Calculated properties

Crystal  Space group  Case  Functional  Volume [Å³/atom]  lab value
gamma-GaSe  R3m  -  rev-vdW-DF2  24.9  GaSe (P63/mmc): volume = 24.24 Å³/atom (diffraction)
Mg2TiSiN4  Pmn2_1, No. 31  under biaxial strain of +1.5% in the (001) plane  PET-MAD-S 1.6 (machine-learned potential)  11.7  -
3R-TaSe2  R3m  at 4 GPa  LDA  19.4  TaSe2 (P63/mmc) at ambient pressure: volume = 21.58 Å³/atom (diffraction)
Pd3Bi2Se2  C2/m  +1.5% uniaxial strain along [001]  r²SCAN  22.4  -
VRh2Ga  I4/mmm, No. 139  -  MACE-MPA-0 (machine-learned potential)  13.8  -
Sc2Au2Zn3  C2/m, No. 12  -  PBEsol  17.2  -
W8Pt  I4/mmm  at 8 GPa  PBEsol  15.3  -
SiGe7  P-4m2  -1.5% uniaxial strain along [001]  PBEsol  22.4  -
PtPd2Al  P4/mmm, No. 123  -  LAK  15.4  -
KTlCl4  I4_1/a, No. 88  under biaxial strain of +1.5% in the (100) plane  r²SCAN  31.1  unstrained KTlCl4 (I41/a): volume = 30.33 Å³/atom (diffraction)
ordered In0.875Ga0.125Sb  P-4m2, No. 115  -0.8% strain applied along the [110] axis  r²SCAN  34.4  -
C3I3N3  R-3c, No. 167  -  rVV10  21.3  -
HfNiGa  P-62m  -  PET-OMat-S (machine-learned potential)  15.4  -
rocksalt calcium oxide  Fm-3m, No. 225  -2.4% strain applied along the [110] axis  PBEsol  13.4  unstrained CaO (Fm-3m): volume = 13.95 Å³/atom (298 K, diffraction)
TiPdGe  Pnma, No. 62  -  LDA  14.8  TiPdGe (P-62m): volume = 15.52 Å³/atom (293 K, diffraction)
Mg4Sn2STe5  P3m1  -  r²SCAN  27.1  -
Ag6Bi2SC4O16  Fd-3, No. 203  -  r²SCAN  13.9  -
RuCo2Ni2Si10  R3m  -  PBEsol  13.1  -
Al7N2P3As2  R3m, No. 160  -  PBEsol  18.0  -
Cu2CdO4  I4_1/a, No. 88  under biaxial strain of -1.5% in the (001) plane  PBEsol  10.4  -
Zr3AlC  Pm-3m, No. 221  under biaxial strain of +1% in the (001) plane  PET-OMat-S (machine-learned potential)  18.8  -
In2HgTe2  P21/m  -  PBEsol  29.5  -
Ba2PtCu  Amm2, No. 38  -  HSE06  31.6  -
FeCo7  Fm-3m  +2% biaxial strain in the (001) plane  MS-B86bl  11.1  -
Hg6S4SeTe  P3m1, No. 156  -  PBEsol  27.5  -
tritin tetroxide (Sn3O4)  P2_1/c, No. 14  +1.5% strain applied along the [001] axis  rev-vdW-DF2  16.8  -
Pb4Sn3Se2Te5  R3m, No. 160  -  PBEsol  30.9  -
hexagonal lithium peroxide  P6_3/mmc, No. 194  -0.75% strain applied along the [1-100] axis  PBEsol  8.0  unstrained LiO (P63/mmc): volume = 8.37 Å³/atom (diffraction)
Ba4AsO6  R-3c, No. 167  -  MACE-MPA-0 (machine-learned potential)  18.4  -
InGaAsSb  P4/mmm, No. 123  -  SCAN  23.2  -
zincblende titanium carbide  F-43m, No. 216  -  PET-MAD-S 1.6 (machine-learned potential)  13.1  TiC (Fm-3m): volume = 10.13 Å³/atom (diffraction)
CsScS2  R-3m, No. 166  -  MACE-MPA-0 (machine-learned potential)  26.3  -